First-principles data

GeSi (Pmma) | r2SCAN (remark: without LO-TO splitting) | highest phonon wavenumber at q = 0 (without LO–TO splitting): 487 cm⁻¹; vs lab value: Si0.5Ge0.5 (diamond-type random alloy, Fd-3m): highest zone-centre phonon 490 cm⁻¹ (film, 300 K, Raman scattering)
Ba3O9PbSnZr (P3m1) | HSE06 | calculated band-gap energy: 3.33 eV
Al3In3P5Sb (P3m1) | PBEsol | lowest optical-branch frequency at the BZ center (negative for an imaginary mode): 27.31 cm⁻¹
MgSiO3 (R32) | rigid-ion Morse (force field) (remark: without LO-TO splitting) | highest phonon wavenumber at q = 0 (without LO–TO splitting): 914 cm⁻¹; vs lab value: MgSiO3 (R-3): highest zone-centre phonon 802 cm⁻¹ (powder, 293 K, Raman spectroscopy)
Hg2SnTe4Zn (P3m1) | LDA (remark: doubtful: the gap is so narrow that the bands may be crossed or inverted) | calculated band-gap energy: 0.04 eV
Mg2AgZnHg2 (C2/m) | PET-MAD-S 1.6 (machine-learned potential) | elastic Debye temperature θD: 170.8 K
Pd2CuIn (P4/mmm) | PBEsol | atomic volume: 15.0 Å3/atom
AgTi (Pmma) | PBEsol | D(E) averaged from about 0.2 eV below to about 0.2 eV above EF: 1.161 states/eV per atom | average band velocity magnitude at EF: 3.016 10⁵ m/s | spin polarisation near the Fermi level: -5.64 % | largest single-site spin moment (m_max): 0.259 μ_B
BrI2K2Na (Immm) | vdW-DF | bulk elastic modulus: 16 GPa
CsLiTe2Zn (I-4m2) | PET-OMat-S (machine-learned potential) | formation energy per atom: -0.90 eV/atom
GaIrMgTi (F-43m) | HSE06 | cell length a: 6.190 Å | ρ: 9.357 g/cm3 | ⟨dNN⟩: 2.680 Å
IrMo2Nb (P42/mmc) | SevenNet-l3i5 (machine-learned potential) | formation energy per atom: -0.32 eV/atom
Al3BP2As2 (Pmm2) | LDA | bulk elastic modulus: 94 GPa
AgAuZr2 (I4/mmm) | PBEsol | intrinsic resistivity at 300 K: 20.7 μΩ·cm
B2 CoTi, +2.25% shear strain between [001] and [110] | PBEsol | lowest optical-branch frequency at the BZ center (negative for an imaginary mode): 230.6 cm⁻¹
RuSi (ruthenium monosilicide) (Pnma) | HISS | D(E) averaged from about 0.2 eV below to about 0.2 eV above EF: 0.361 states/eV per atom